DFT results

Within r2SCAN, against HSE06's band edges, K substituting for Ba (KBa) in orthorhombic Ba$_2$Ta$_2$O$_7$ (space group Cmcm) is found to have a defect's donor level, below the conduction-band bottom of 3.27 eV, a defect's acceptor level, above the valence-band top of 1.13 eV and a defect's deepest level, from the nearer band edge of 1.13 eV.
Within r2SCAN+rVV10, the (100) facet of NaCl-type HoSb is found to have a surface energy of 0.8 J/m².
Y4BeBr5 (space group C2/m) was studied in r2SCAN, where its net magnetic moment equals 0.0 μB per atom.
Within r2SCAN+rVV10, the (100) surface of Sb (space group Pm-3m) is found to have a surface energy of 0.5 J/m².
A neutral N vacancy in NaSi2N3 (space group Cmc21) was studied in r2SCAN, where its change of the net moment by a vacancy equals 1 μB.
The (111) surface of CaGeN (space group P4/nmm) was studied in r2SCAN, where its surface energy equals 0.7 J/m².
Within r2SCAN, cubic TaMn$_3$Ni$_{12}$ (space group Im$\bar{3}$m) is found to have a largest atomic moment of 3.64 μB, a magnetisation of 1.06 T, a size of the spin polarisation at Fermi level of 24 % and a lead of parallel spins over the best other order of 46 meV per magnetic atom.
Within r2SCAN, Pb3TiO5 (space group P21) is found to have a depth of the self-trapped hole's level of 1.01 eV, a hole self-trapping energy of 0.24 eV and a depth of the level of a hole self-trapped on O of 0.00 eV.
Within r2SCAN, VW (space group Cmmm) is found to have a bulk modulus of 256 GPa.
As measured, GeO2 (P42/mnm) has a volume of 9.26 Å³/atom (diffraction). rutile GeO$_2$ (space group P4$_2$/mnm) was studied in r2SCAN, where its volume equals 9 Å³ per atom.
Within r2SCANh, monoclinic Al$_7$W$_8$TcO$_{32}$ (space group Cm) (remark: the magnetic order is undecided) is found to have a largest atomic moment of 1.51 μB and a magnetisation of 0.05 T.
Within r2SCAN+rVV10, La5As4Te (space group Immm) is found to have a net magnetic moment of 0.0 μB per atom.
orthorhombic Y$_2$ZrN (space group Immm) was studied in r2SCAN, where its bulk modulus equals 81 GPa.
Within r2SCAN, the (112) surface of Zr4SiAs (space group P4/mcc) is found to have a surface energy of 1.9 J/m².
δ′-SrSiO$_3$ was studied in r2SCAN, where its theoretical least direct gap equals 5.50 eV.
In the lab, BeO (P63mc) shows a band gap of 10.59 eV (wurtzite). wurtzite BeO (start: r²SCAN) was studied in G₀W₀@r2SCAN, where its least direct gap by G0W0 from r2SCAN equals 11.18 eV and its excess of the least direct gap over the band gap by G0W0 from r2SCAN equals 0.00 eV.
hexagonal AcPdSi (space group P6$_3$/mmc) was studied in r2SCAN, where its formation energy equals -0.9 eV per atom.
Within G0W0 with spin-orbit coupling, trigonal BaMg$_2$P$_2$ (space group P$\bar{3}$m1) is found to have a theoretical band gap of 2.1 eV.
orthorhombic SrNi$_2$Ga$_5$ (space group Immm) was studied in r2SCAN, where its net magnetic moment equals 0.0 μB per atom.
When ZrSiS (P4/nmm) is measured, the volume is 16.86 Å³/atom (diffraction). tetragonal ZrSiS (space group P4/nmm) was studied in r2SCAN, where its volume equals 17 Å³ per atom.
rhombohedral ZrTa$_2$C$_2$ (space group R$\bar{3}$m) was studied in r2SCAN, where its volume equals 13 Å³ per atom.
Within r2SCAN+rVV10, against HSE06's band edges, interstitial H in half-Heusler ScPtSb (space group F-43m) is found to have a defect's deepest level, from the nearer band edge of 0.17 eV, a defect's donor level, below the conduction-band bottom of 0.79 eV, a defect's acceptor level, above the valence-band top of 0.17 eV and a formation energy of interstitial H⁺ at the valence-band top of 1.81 eV.
Within r2SCAN+U, triclinic Ca$_8$La$_8$Mn$_7$Fe$_8$RhO$_{48}$ (space group P1) is found to have a formation energy of -2.7 eV per atom.
Within HSE06, orthorhombic Gd$_3$RuO$_7$ (space group Cmc2$_1$) is found to have a theoretical least direct gap of 2.40 eV and a theoretical band gap with spin-orbit coupling of 2.08 eV.
Within r2SCAN, orthorhombic VFe$_{14}$Ge (space group Cmmm) is found to have a largest atomic moment of 2.82 μB, a magnetisation of 2.07 T and a size of the spin polarisation at Fermi level of 37 %.
The (112) facet of monoclinic AgAuCl$_4$ (space group C2/c) was studied in r2SCAN+D4, where its surface energy equals 0.2 J/m².
Within the study of doping limits (r2SCAN, against HSE06's band edges), spinel ZnGa$_2$O$_4$ is found to have a n-type doping limit below the conduction-band bottom of -0.41 eV and a p-type doping limit above the valence-band top of 2.04 eV.
Ca7CuPt24O48 (space group Cmmm) was studied in r2SCAN (remark: the magnetic order is undecided), where its net magnetic moment equals 0.0 μB per atom.
triclinic Y$_6$Bi$_{17}$CoO$_{36}$ (space group P1) was studied in r2SCAN, where its bulk modulus equals 54 GPa.
Within r2SCAN, YPdZn (space group Pnma) is found to have a shear modulus of 25 GPa and a Young's modulus of 70 GPa.
pyroxene-type BiGaO$_3$ was studied in an optimally tuned hybrid (PBE-based, with a spin-orbit correction), where its theoretical excess of the least direct gap over the band gap, by the optimally tuned hybrid equals 0.05 eV.
rhombohedral In$_8$(BF$_6$)(AsF$_6$)$_7$ (space group R$\bar{3}$) was studied in r2SCAN (remark: the magnetic order is undecided), where its net magnetic moment equals 0.0 μB per atom.